When PbS [P63mc, No. 186] (ε_biax = +2% in the (0001) plane) is calculated with r²SCAN+rVV10, the mean atomic volume is 29.7 Å3/atom. Experiment gives unstrained PbS (Fm-3m) a volume of 25.86 Å³/atom (120 K, diffraction).
When PuSi3 [Pm-3m, No. 221] is calculated with DFT (LDA) (remark: not the ground state), the magnetization M is 1.01 μB/atom.
We ran r²SCAN+rVV10 on HfNbZn6 [P4/mmm, No. 123] and found that its ΔH_f is -0.21 eV atom⁻¹.
When CrHf2Pd [Fm-3m, No. 225] is calculated with LDA (VWN), the density of electronic states g(E) within roughly 0.2 eV on either side of the Fermi level is 0.754 states/eV per atom.
When CsInBiH [P3m1, No. 156] is calculated with DFT-r2SCAN, the strong-absorption onset (α = 10 μm⁻¹) is 1.627 eV, the R(589 nm) is 30.29 %, the index of refraction at 589 nm is 3.303, the optical extinction coefficient at a wavelength of 589 nm is 0.661, the index of refraction at 193 nm is 0.804 and the optical extinction coefficient at a wavelength of 193 nm is 1.675.
We ran SOGGA on Ni7Sn [Fm-3m, No. 225] (under an applied pressure of 1.5 GPa) and found that its magnetization M is 0.31 μB/atom.
We ran LAK on Cr3Rh4 [I4/mmm, No. 139] (ε_biax = +3% in the (001) plane) and found that its density of electronic states g(E) within roughly 0.2 eV on either side of the Fermi level is 1.122 states/eV per atom.
When CuHgAlSe3 [Cm] is calculated with SG4, the bulk modulus B is 64 GPa.
We ran rev-vdW-DF2 on C5N4 [R3c, No. 161] (ε_biax = +1% in the (11-20) plane) and found that its calculated minimum direct band gap is 5.694 eV.
We ran DFT-PBEsol on Cu2GeSTe2 [Imm2, No. 44] (strained +1.5% in shear between [100] and [010]) and found that its calculated band gap is 0.00 eV.
When Ti2InN [R3m, No. 160] (-4.5% (11-20) biaxial strain, out-of-plane dimension fixed) is calculated with PET-OMAD-S (machine-learned potential), the E_strain is 66.94 meV atom⁻¹ and the average in-plane stress (σ_xx + σ_yy)/2 (tensile > 0) is -19.18 GPa.
When C2As2F12N2Te4 [P21/c, No. 14] (under an applied pressure of 8 GPa) is calculated with rVV10 (remark: doubtful), the harmonic average of the effective mass of holes over crystal directions is 1.171 m0.
When TiPt3Au2 [Cmmm, No. 65] is calculated with rev-vdW-DF2 (remark: doubtful: it includes the strain energy of another functional's geometry), the ΔH_f is -0.47 eV atom⁻¹.
When ordered HfTiCdAl0.5Ga0.5 [Pmm2, No. 25] is calculated with DFT-HSE06, the mean atomic volume is 18.4 Å3/atom.
We ran DFT (LDA) on Cs3Cl2Br [P-6m2] (+1.6% uniaxial strain along [0001]) (remark: doubtful) and found that its harmonic average of the effective mass of holes over crystal directions is 3.605 m0.
When Nb3W6Ta2Mo [Immm] is calculated with PET-MAD-S 1.6 (machine-learned potential), the mean atomic volume is 16.7 Å3/atom.
When Ag2CdPbS3Te [Cm] is calculated with MVS, the density of electronic states g(E) within roughly 0.2 eV on either side of the Fermi level is 0.057 states/eV per atom.
When CI2Se4 [Pna21] (at 4 GPa) is calculated with HISS, the calculated band gap is 2.36 eV.
When YLuAu4O8 [I-4, No. 82] is calculated with SevenNet-l3i5 (machine-learned potential), the ΔH_f is -1.36 eV atom⁻¹.
When TiSOCl6 [P-1, No. 2] is calculated with HSEsol, the calculated band gap is 3.63 eV.
When VPt3Se6Te2 [P3m1, No. 156] (+1% strain applied along the [11-20] axis) is calculated with DFT (LDA) (remark: doubtful: the cells may differ in a second way, such as a distortion that only some of them made, so their differences needn't come from the stated change), the density of electronic states g(E) within roughly 0.4 eV on either side of the Fermi level is 0.462 states/eV per atom.
When C4Br4S3 [P-1, No. 2] (under an applied pressure of 1 GPa) is calculated with HSE06+D3, the d_max from S to its first coordination shell is 1.724 Å and the ΔV/V is -10.82 %.
We ran DFT (LDA) on CClN [R3m, No. 160] and found that its CBM effective mass is 1.23 m0.
We ran DFT-HSE06 on Gd3S2F4 [I4/mmm, No. 139] (+1.5% strain applied along the [001] axis) and found that its magnetization M is 2.34 μB/atom.
We ran PET-OMat-S+D3(BJ) (machine-learned potential) on AgZnCdTlS4 [Ama2, No. 40] and found that its mean atomic volume is 23.7 Å3/atom.
We ran GAM on MnIr4CuGa2 [P4/mmm, No. 123] and found that its mean atomic volume is 13.9 Å3/atom.
We ran DFT-PBEsol on LaCuOSe [P4/nmm, No. 129] and found that its CBM effective mass is 0.57 m0.
When SiO2 [P6322, No. 182] is calculated with SCAN (remark: doubtful), the harmonic average of the effective mass of holes over crystal directions is 1.658 m0.
When LaNiRhSn2 [P4/nmm, No. 129] (ε_biax = -3% in the (001) plane) is calculated with DFT-PBEsol, the E_strain is 17.81 meV atom⁻¹ and the average in-plane stress (σ_xx + σ_yy)/2 (tensile > 0) is -4.735 GPa.
We ran r²SCAN+D3(BJ) on ordered TiTaS2.5Se1.5 [P3m1, No. 156] (under an applied pressure of 3 GPa) and found that its calculated band gap is 0.00 eV.
We ran DFT-r2SCAN on CaGe4O9 [C2, No. 5] (ε_biax = -0.5% in the (010) plane) (remark: doubtful) and found that its harmonic average of the effective mass of holes over crystal directions is 4.410 m0.
We ran DFT (LDA) on PdTe [Fm-3m, No. 225] (remark: doubtful: it includes the strain energy of another functional's geometry) and found that its ΔH_f is -0.22 eV atom⁻¹. In the lab, PdTe (kotulskite, P63/mmc) shows a formation enthalpy of -37.7 kJ/mol (298.15 K).